{"compound": "wurtzite Si0.5Ge0.5", "space_group": "P63mc", "system": "external pressure of 2 GPa", "method": "GW (G0W0@PBEsol)", "calculated E_g^dir [eV]": 1.137}
{"compound": "WVS2Se2", "space_group": "P-6m2", "method": "RPBE", "magnetic moment per atom [Bohr magnetons per atom]": 0.14}
{"compound": "InB2N2P", "space_group": "Cm", "method": "GGA-PBEsol", "remark": "doubtful", "electron effective mass [m0]": 0.80}
{"compound": "ZrN", "space_group": "P63/mmc", "system": "-3% uniaxial deformation along [1-100]", "method": "PW91", "average volume per atom [Å3/atom]": 12.0, "lab value": "unstrained ZrN (Fm-3m): volume = 11.99 Å³/atom (diffraction)"}